First-principles data

| Crystal | Symmetry | System | Theory | Result | measured |
|---|---|---|---|---|---|
| rocksalt LiBr | - | at 20 GPa | GW (G₀W₀@PBE) | calculated smallest direct gap 8.282 eV | LiBr (rock salt, Fm-3m) at ambient pressure: band gap 7.6 eV (mostly low-temperature values) |
| ScGa3Al2N6 | P3m1, trigonal | - | PBEsol | lowest optical phonon at the zone centre (negative if imaginary) 68.32 cm⁻¹; mean electronic relative permittivity 5.680 | - |
| YScAlN3 | P3m1, trigonal | - | PBEsol | density 4.997 g/cm³; mean distance to the nearest neighbour 2.209 Å; lattice constant a 3.179 Å; lattice constant c 7.701 Å; mean distance from the Al site to its 6 nearest neighbours 2.148 Å | - |
| AgTlI2 | I4/mcm | -1% biaxial strain in the (001) plane | HSE06@PBE | calculated band gap 1.87 eV | - |
| ordered ZrS0.5Se1.5 | P3m1, trigonal | - | PBE+D3(BJ) | volume 23.7 Å³/atom | - |
| MnZnO3 | R32, rhombohedral | ε_biax = -3% in the (0001) plane | PBEsol | lattice constant a 4.849 Å; lattice constant c 13.64 Å; density 6.035 g/cm³; mean distance to the nearest neighbour 1.894 Å; shortest distance from Zn to its first shell of neighbours 1.949 Å; longest distance from Zn to its first shell of neighbours 2.167 Å | - |
| Hf2ZrNbO8 | C222, orthorhombic | - | LAK | density of states within about 0.4 eV of the Fermi level 0.462 states/eV per atom | - |
| HfZrO4 | Pmmn | +1.5% biaxial strain in the (001) plane | PET-OMAD-S (machine-learned potential) | energy relative to the unstrained cell 8.362 meV/atom; mean in-plane stress, positive in tension 7.996 GPa | - |
| NaMo3Se3 | P63/m, hexagonal | ε_biax = -0.5% in the (11-20) plane | GFN1-xTB (tight binding) | volume 18.8 Å³/atom | - |
| NiHg4 | Im-3m, cubic | at 3 GPa | PBEsol | lowest optical phonon at the zone centre (negative if imaginary) 32.41 cm⁻¹ | - |
| Cr3GaO | Pm-3m | on the lattice of Cr3GaN | PBE | net moment 0.06 μB/atom | - |
| BaMo6S8 | R-3 | -0.5% biaxial strain in the (0001) plane | r2SCAN | density of states within about 0.4 eV of the Fermi level 0.463 states/eV per atom; energy relative to the unstrained cell 0.354 meV/atom; mean in-plane stress, positive in tension -0.606 GPa | - |
| β-CuCl | - | under uniaxial strain of -0.8% in the [1-100] direction | PET-OMAD-S+D3(BJ) (machine-learned potential) | volume 17.8 Å³/atom | unstrained CuCl (P63mc): volume 21.25 Å³/atom (diffraction) |
| tetragonal CsAuCl3 perovskite | I4/mmm | - | LDA | volume 25.7 Å³/atom | volume 30.49 Å³/atom (diffraction) |
| GaN | P63/mmc, hexagonal | - | rev-vdW-DF2 | volume 15.8 Å³/atom | GaN (P63mc): volume 11.52 Å³/atom (diffraction) |
| LiYTe2 | R3m, rhombohedral | - | PBE | bulk modulus 18 GPa | - |